We ran HSE06 hybrid DFT on In2Mg3S6 [No. 12] and found that its calculated E_gap is 2.23 eV.
When a (001)-oriented Pd5MgS surface [No. 123] is calculated with RPBE, the DFT (RPBE) adsorption energy for O* is 1.38 eV, the ΔE_CO* (RPBE) is -1.21 eV and the energy of adsorption of O minus that of CO using the Hammer–Hansen–Nørskov revised PBE (RPBE) functional is 2.585 eV.
When a (001)-oriented CuNb5B2 surface [No. 140] is calculated with r2SCAN meta-GGA, the workfunction is 4.41 eV.
When RhSc16Bi15O48 [No. 146] is calculated with r2SCAN meta-GGA, the volumetric mass density is 7.24 g/cm³ and the cohesive energy (E_coh) is 5.52 eV per atom.
We ran r2SCAN meta-GGA on gallium-I and found that its volumetric mass density is 6.03 g/cm³, its E_hull (compound itself excluded from the hull) is 0 meV atom⁻¹, its cohesive energy (E_coh) is 2.84 eV per atom and its total density of states (TDOS) at EF is 0.16 per eV per atom. When it is measured, the density is 5.91 g/cm³ (complex, 298 K) and the cohesive energy is 64.9 kcal/mol (pseudotetragonal, heat of sublimation).
When Ag2CdZn3Ga2S8 [P1] is calculated with HSE06 hybrid DFT, the calculated E_gap is 2.71 eV.
When Ga3MgEu2 [No. 8] is calculated with r2SCAN meta-GGA, the modulus of elasticity in shear is 33 GPa and the Young's modulus of elasticity is 80 GPa.
We ran DFT (PBEsol) on a (0001)-oriented AlTlSc4 surface [No. 187] and found that its specific surface energy is 1.40 J/m^2.
We ran r2SCAN (on a learned potential's structures, which DFT didn't relax again where its forces were small, with any size correction from that potential's own relaxations) on KPaO3 [Pm-3m] and found that its copper interstitial migration energy along the most favorable pathway is 1.56 eV.
When the (111) surface of Cu [Fm-3m] is calculated with r2SCAN meta-GGA, the specific surface energy is 1.59 J/m^2. Measurements on Cu (Fm-3m) find a mean surface energy of 1.67 J/m².
We ran r2SCAN+U on MnP4O11 [No. 14] and found that its cell volume per atom is 13.9 Å³/atom. Measurements on MnP4O11 (P21/c) find a volume of 13.73 Å³/atom (diffraction).
We ran r2SCAN meta-GGA on a (100)-oriented surface of carlfriesite (CaTe3O8) and found that its E_ads(H2O) on a metal or metalloid ion is -0.81 eV, its E_ads(NH3) on a metal or metalloid ion is -0.75 eV and its E_ads(H2O) − E_ads(NH3) on a metal or metalloid ion is -0.06 eV.
We ran r2SCAN meta-GGA on a (11-1)-oriented Al19Co6 surface [No. 12] (treated as non-magnetic) and found that its workfunction is 4.22 eV.
When ordered ZnTe0.5Se0.5 [No. 160] is calculated with r2SCAN meta-GGA, the clamped-ion permittivity ε∞ computed with the r2SCAN functional is 7.22.
When ZnIn2SnO6 [R3] is calculated with HSE06 hybrid DFT, the calculated E_gap is 3.02 eV.
When Mg5Pr4Ge6 [No. 36] is calculated with HSE06 hybrid DFT (remark: 4f levels left out), the calculated E_gap is 0.00 eV.